With LDA, we obtain for In4NAs3 (space group R3m) a calculated energy gap of 0.00 eV.
Calculations on RbYCdN<sub>2</sub> (space group No. 115) with HSE yield a calculated energy gap of 1.00 eV.
With r²SCAN, we obtain for Mg2CeCu9 (space group P63/mmc) (-3% biaxial strain in the (11-20) plane, other dimensions held) a calculated energy gap of 0.00 eV. In the lab, unstrained Mg2CeCu9 (P63/mmc) shows a band gap of 0 eV (a metal, no gap).
With r²SCAN, we obtain for Ti<sub>2</sub>Ta<sub>3</sub>Nb<sub>3</sub>C<sub>4</sub> (space group No. 156) (-1.5% strain along the [0001] axis, no transverse cell relaxation) a calculated energy gap of 0.00 eV.